1. LiAsNF (R3m, no. 160): PBE0@PBE calculated min. direct gap 4.239 eV
2. Al3PAs2 (Imm2, no. 44), uniaxial strain ε = +2% along [100]: PBEsol0 calculated min. direct gap 3.057 eV
3. low quartz (silicon(IV) oxide), -1.5% (0001) biaxial strain: HSEsol calculated min. direct gap 7.934 eV; vs lab value: unstrained SiO2 (P42/mnm): optical gap = 8.75 eV (single crystal, 290 K, optical absorption threshold)
4. InGa2P3 (Cc, no. 9): HSE06@PBE calculated min. direct gap 2.380 eV
5. BaS (Fm-3m), on the lattice of PbS: DFT-HSE06 calculated min. direct gap 2.707 eV; vs lab value: unstrained BaS (phase not stated): smallest direct gap = 3.94 eV (2 K, at X)
6. TaNbO5 (Pm, no. 6): GW (G0W0@PBE) calculated min. direct gap 4.176 eV
7. W4Se7Te (P3m1, no. 156), (0001) in-plane biaxial strain of +3%, no out-of-plane cell relaxation: rev-vdW-DF2 calculated min. direct gap 0.815 eV
8. Sr2PbTiO6 (P4mm, no. 99): rSCAN calculated min. direct gap 1.842 eV
9. In2SeS (P-6m2, no. 187): HSE06@PBE calculated min. direct gap 1.165 eV
10. Tl2InI3 (Cmmm, no. 65): DFT (LDA) calculated min. direct gap 1.201 eV
11. α-gallium(III) phosphate (P3121, no. 152), -2.4% (0001) biaxial strain: HSE06@PBE calculated min. direct gap 6.504 eV; vs lab value: unstrained GaPO4 (P3121): band gap = 7.1 eV
12. MgScGaO4 (R3m, no. 160): DFT (LDA) calculated min. direct gap 3.221 eV
13. PbAl2TiO6 (P4/mmm, no. 123): revPBE calculated min. direct gap 1.000 eV
14. K2PtC2 (P-3m1), +4.5% biaxial strain in the (11-20) plane: GW (G0W0@PBE) calculated min. direct gap 1.894 eV
15. HgZnSe2 (P3m1, no. 156), cell parameters taken from HgZnS2: HSE03 calculated min. direct gap 0.994 eV
16. Li2TiMoO6 (P4/mmm, no. 123): DFT-r2SCAN (remark: doubtful: the gap is so narrow that the bands may be crossed or inverted) calculated min. direct gap 0.665 eV
17. Sc2Ge2Te5 (P-3m1, no. 164), +4.5% (0001) biaxial strain: PBEsol0 calculated min. direct gap 1.512 eV
18. 2H-gallium monoarsenide, -2% (10-10) biaxial strain: GW (G0W0@PBE) calculated min. direct gap 1.093 eV; vs lab value: unstrained GaAs (F-43m): band gap = 1.43 eV (bulk)
19. In2GaAlO6 (P-6m2): DFT-PBEsol calculated min. direct gap 2.169 eV
20. Ba2ZrTiO6 (I4/mmm, no. 139), cell parameters taken from Ba2ZrPbO6: DFT-HSE06 calculated min. direct gap 3.507 eV
21. MgSnBr6, ultrathin sheet: LDA+U calculated min. direct gap 2.166 eV
22. GeSi3 (P3m1, no. 156), +1% (10-10) biaxial strain: DFT-HSE06 calculated min. direct gap 1.226 eV
23. GaAl2P3 (Cmc21, no. 36), ordered Cmc21 structure with 33% unlike-atom pairs: HSE06@PBE calculated min. direct gap 2.544 eV
24. SrZnNF (P4/nmm): GW (G0W0@PBE) calculated min. direct gap 2.342 eV
25. In3GaSe3S (P3m1), +1% biaxial strain in the (0001) plane: DFT-HSE06 calculated min. direct gap 0.961 eV
26. 3C-SiC (F-43m): DFT (LDA) calculated min. direct gap 4.497 eV; vs lab value: smallest direct gap = 6.0 eV (cubic, 300 K)
27. SrPbAl4Te8 (P422): HSE06@PBE calculated min. direct gap 2.268 eV
28. MgHfTiO5 (Amm2), -1% biaxial strain in the (100) plane: DFT-PBEsol calculated min. direct gap 3.246 eV
29. α-germanium(II) telluride, P = 3 GPa: DFT (LDA) calculated min. direct gap 0.317 eV
30. Ge2SSe3 (C2, no. 5), [001] axis strained by +1.6%, remaining dimensions unchanged: HSE06@PBE calculated min. direct gap 2.717 eV
31. YbH2 (Pnma), +1% uniaxial strain along [100]: DFT-HSE06 (remark: 4f levels left out) calculated min. direct gap 5.068 eV
32. Hg2SSe (P3m1, no. 156), -2.25% (0001) biaxial strain: PBE0 calculated min. direct gap 0.684 eV